Simulation summary

| Formula | Space group | Method | Theoretical band gap [eV] | experiment |
|---|---|---|---|---|
| BaBe4SnO7 | P63mc | DFT-HSE06 | 6.20 | - |
| vanadium pentoxide (V2O5) | No. 129 | DFT-HSE06 | 2.33 | V2O5 (Pmmn): band gap 2.3 eV |
| Ni6V2O9 | C2/m | DFT-HSE06 | 2.92 | - |
| MgGaAsS | R3m | DFT-HSE06 | 2.02 | - |
| Li2 Pb1 S2 | No. 164 | an optimally tuned hybrid with spin-orbit coupling | 2.47 | - |
| Zn2TiGeO6 | R3 | DFT-r2SCAN | 3.18 | - |
| Li2LaAlO4 | P3121 | DFT-HSE06 | 5.57 | - |
| Bi23IrO36 | P1 | DFT-HSE06 | 2.34 | - |
| Hg2 Nb2 O7 | No. 227 | an optimally tuned hybrid with spin-orbit coupling | 1.96 | band gap 1.8 eV |
| wurtzite-derived magnesium germanium nitride | - | DFT-HSE06 | 4.18 | MgGeN2 (Pna21): band gap 4.28 eV (film, optical transmittance) |
| Mg5 S1 Se3 Te1 | No. 156 | DFT-r2SCAN | 0.72 | - |
| Ge4 K8 O17 Zn4 | No. 4 | DFT-HSE06 | 4.37 | - |
| LiYF4 | I41/a | GW (G0W0@r2SCAN) | 12.59 | band gap 10.3 eV (scheelite, single crystal) |
| Gd1 Hf6 Nb1 O16 | No. 1 | DFT-HSE06 | 4.43 | - |
| Rb3Sc3Po2Se4 | C2/m | DFT-HSE06 | 1.88 | - |
| O1 Sc1 Se2 Y1 | No. 62 | DFT-HSE06 | 2.16 | - |